Simulation summary

Compound & Symmetry & Case & Functional & Electron affinity [eV] & lab value \\
\hline
(001) monoclinic ordered Ge$_{0.5}$Si$_{0.5}$O$_{2}$ surface & P2$_{1}$, #4 & slab thickness = 21.4 Å & PBE & 5.49 & - \\
(010) monoclinic HfO$_{2}$ surface & P2$_{1}$/c, #14 & slab thickness = 10.4 Å & HSE03 & 1.80 & HfO2 (phase not stated): electron affinity 2.5 eV \\
alpha-SnO & P4/nmm, #129 & free-standing 2D crystal, 4-layer stack & rev-vdW-DF2 & 3.95 & SnO (P4/nmm): electron affinity 3.8 eV (printed film about 4 nm thick, UPS) \\
In3GaSb4 & Cm & (010) surface, 6.9 Å film & LDA & 4.57 & - \\
(100) monoclinic Pb$_{6}$S$_{5}$Se surface & C2/m, #12 & slab thickness = 19.2 Å & LAK & 3.72 & - \\
alpha-GeSe & Pnma, #62 & free-standing 2D crystal, 1-layer-thick film & optB88-vdW & 3.53 & GeSe (Pnma): electron affinity 4.27 eV (ionisation energy less the band gap) \\
rhombohedral HfZrN$_{2}$Cl$_{2}$ & R3m, #160 & free-standing 2D crystal, 1-layer-thick film & optB88-vdW & 4.85 & - \\
(110) Nowotny–Juza LiMgAs surface & - & slab thickness = 11.0 Å & r2SCAN & 2.88 & - \\
(11$\bar{2}$0) rhombohedral NaLuS$_{2}$ surface & R$\bar{3}$m, #166 & slab thickness = 7.7 Å & r2SCAN & 2.34 & - \\
(100) tetragonal ordered GaP$_{0.5}$As$_{0.5}$ surface & P$\bar{4}$m2, #115 & slab thickness = 13.7 Å & HSE06@PBE & 3.98 & - \\
(11$\bar{2}$0) rhombohedral ordered Sn$_{0.25}$Ge$_{0.75}$ surface & R3m, #160 & 4.2 Å thick hydrogen-passivated film & r²SCAN+rVV10 & 3.31 & - \\
(110) tetragonal Na$_{4}$H$_{3}$F surface & P4/mmm, #123 & slab thickness = 7.2 Å & HSE06@PBE & 0.72 & - \\